When ordered Mg0.5Zn0.5O [No. 156] (biaxially strained by -1% in the (0001) plane) is calculated with HSE06, the theoretical band gap is 3.34 eV. In the lab, Mg0.5Zn0.5O (alloy, P63mc) shows a band gap of 4.5 eV (film). We ran PBEsol on Pd4SnBi [F-43m] (on the lattice of Ag4SnBi) and found that its lowest optical phonon at the zone centre (negative if imaginary) is -80.90 cm⁻¹. We ran r2SCAN on BrCl3Cs2I2Sn [No. 42] (biaxially strained by +2% in the (100) plane) and found that its energy relative to the unstrained cell is 1.260 meV/atom and its mean in-plane stress, positive in tension is 0.261 GPa. When NiCo2Si2 [P3m1] is calculated with r2SCAN, the density is 6.685 g/cm³, the mean distance to the nearest neighbour is 2.275 Å, the lattice constant a is 3.751 Å, the lattice constant c is 4.744 Å and the mean distance from the Si site to its first shell of neighbours is 2.410 Å. When CsLaO2 [No. 166] is calculated with PBEsol, the long-wavelength refractive index (mean over directions) is 2.041 and the birefringence (extraordinary less ordinary index) is -0.093. When kyawthuite (BiO4Sb) is calculated with HSE06, the lowest optical phonon at the zone centre (negative if imaginary) is 71.46 cm⁻¹. We ran HSE06 on Co2Ta3Ti [No. 42] and found that its density of states within about 0.4 eV of the Fermi level is 0.652 states/eV per atom. We ran PET-MAD-S 1.6 (machine-learned potential) on Al3AsCd3Sb2Se3 [No. 8] and found that its formation energy is -0.59 eV per atom. When Cd3ZnS3Te [Pm] is calculated with rMS-RPBEl, the theoretical smallest direct gap is 1.077 eV. We ran HSE06+D3(BJ) on F6TlZn [No. 2] (constrained to the HgTlF6 lattice) and found that its theoretical band gap is 0.00 eV. We ran MACE-MPA-0 (machine-learned potential) on Sc4ZnZr [No. 123] and found that its shear modulus (Hill average) is 32.88 GPa, its Young's modulus (Hill average) is 81.84 GPa, its elastic constant C11 is 102.8 GPa, its elastic constant C12 is 11.76 GPa, its elastic constant C13 is 44.61 GPa and its elastic constant C33 is 73.12 GPa. When ordered Mg0.5Hg0.5Se0.25Te0.75 [No. 115] is calculated with r2SCAN, the lowest optical phonon at the zone centre (negative if imaginary) is 20.81 cm⁻¹. We ran PBEsol+SOC on Y2Ge2O7 (yttrium digermanate) [No. 12] and found that its lowest optical phonon at the zone centre (negative if imaginary) is -28.93 cm⁻¹. We ran r2SCAN on LaPt2Y [No. 38] and found that its volume is 23.7 Å³ per atom. When AlSe [R3m] is calculated with r2SCAN+D3(BJ), the volume is 24.9 Å³ per atom. When ordered Ta1.5Nb0.5Rh2In [No. 38] (ε_biax = +1.6% in the (010) plane, all other strains zero) is calculated with PBEsol, the theoretical band gap is 0.00 eV. When AlIrMoW [No. 47] is calculated with PBEsol+DMFT, the largest lasting moment of a d shell in the paramagnet is 0.080 μB, the largest instantaneous moment of a d shell is 1.708 μB and the mass enhancement of the quasiparticles is 1.040. When PbB2ZrS5O [P1] is calculated with SevenNet-l3i5 (machine-learned potential), the formation energy is -0.98 eV per atom. We ran LDA on GeO6Sr2Ti [No. 225] (remark: doubtful) and found that its electron effective mass is 1.40 electron masses. We ran r2SCAN-L on MoPd4 [I4/m] (+3% biaxial strain in the (001) plane, other dimensions held) and found that its density of states within about 0.2 eV of the Fermi level is 0.890 states/eV per atom, its energy relative to the unstrained cell is 32.31 meV/atom and its mean in-plane stress, positive in tension is 10.47 GPa. When Al4Eu2NiPdZn2 [No. 38] is calculated with r2SCAN+SOC, the magnetic moment is 1.38 μB per atom. We ran PET-OMat-S (machine-learned potential) on Ge2LaNiSn [No. 107] (remark: without LO-TO splitting) and found that its highest zone-center phonon is 226 cm⁻¹. We ran MACE-MPA-0 (machine-learned potential) on MnOSn3 [No. 221] and found that its bulk modulus is 79 GPa. When C2GaHf4P [No. 187] is calculated with r2SCAN (remark: without LO-TO splitting), the highest zone-center phonon is 548 cm⁻¹. When NiGe (nickel monogermanide) [No. 194] (constrained to the NiSn lattice) is calculated with BEEF-vdW, the density of states within about 0.2 eV of the Fermi level is 0.678 states/eV per atom, the mean Fermi velocity is 5.628 10⁵ m/s and the largest spin moment on one atom is 0.000 μB. When Mn3SiTa2 [No. 166] is calculated with PBEsol, the formation energy is -0.49 eV per atom. When Al4BAs5 [R3m] is calculated with MN15-L, the electron effective mass is 0.16 electron masses. When Ba3SrGa4Si4 [P-6m2] (-2.25% uniaxial strain along [0001]) is calculated with PBEsol, the lowest optical phonon at the zone centre (negative if imaginary) is 33.03 cm⁻¹. When Y3Sc2InN6 [Cmmm] is calculated with r2SCAN, the bulk modulus is 178 GPa. When AlGaMgSe2Te2 [No. 5] is calculated with r2SCAN (remark: doubtful), the hole mass (harmonic mean over directions) is 0.427 m_e. We ran SevenNet-0 (machine-learned potential) on HgNa2SSe3Sn [No. 1] and found that its formation energy is -0.65 eV per atom. We ran PET-OMAD-S+D3(BJ) (machine-learned potential) on Ag2Br6Hf [No. 162] and found that its elastic constant C44 is 6.15 GPa, its highest zone-centre vibration of the computed cell is 195.9 cm⁻¹ and its Poisson's ratio (Hill average) is 0.341.